First-principles data

compound; space group; theory; result; measured
trigonal Ca(OH)2; P-3m1; revTPSS, Reuss's bound, as under hydrostatic pressure; bulk modulus 23 GPa; bulk modulus = 32.2 GPa (single crystal, Brillouin scattering)
monoclinic NaBa2Cu3S5; C2/m; LDA; volume 19.8 Å³ per atom; volume = 21.35 Å³/atom (293 K, diffraction)
tetragonal Eu2ZnGe2OS6; P-42_1m; r2SCAN; volume 22.5 Å³ per atom; -
cubic ZnS; -; revTPSS; "longitudinal speed of sound 5.29 km/s; transverse speed of sound 2.77 km/s; Debye temperature 337 K"; longitudinal speed of sound = 5.31 km/s (sphalerite, mean value for mineral), transverse speed of sound = 2.776 km/s (295 K, Voigt-Reuss-Hill average of measured elastic constants), Debye temperature = 352 K (sphalerite, 77 K)